Calculated properties

| Formula | Space group | System | measured | Method | Result |
|---|---|---|---|---|---|
| Cu2InGaO4 | P-3m1 | - | - | HSEsol | computed band gap 1.61 eV |
| Cd4SSe2Te | No. 6 | - | - | Stillinger-Weber (force field) | lowest optical phonon at the zone centre (negative if imaginary) 67.49 cm⁻¹ |
| Li2AgSn | No. 216 | at 5 GPa | Li2AgSn (F-43m) at ambient pressure: volume 17.58 Å³/atom (diffraction) | PET-MAD-S 1.6 (machine-learned potential) | volume 16.1 Å³/atom |
| CaC2-type strontium dicarbide | - | +3% uniaxial strain along [110], other dimensions held | - | r2SCAN meta-GGA | lowest optical phonon at the zone centre (negative if imaginary) 153.0 cm⁻¹ |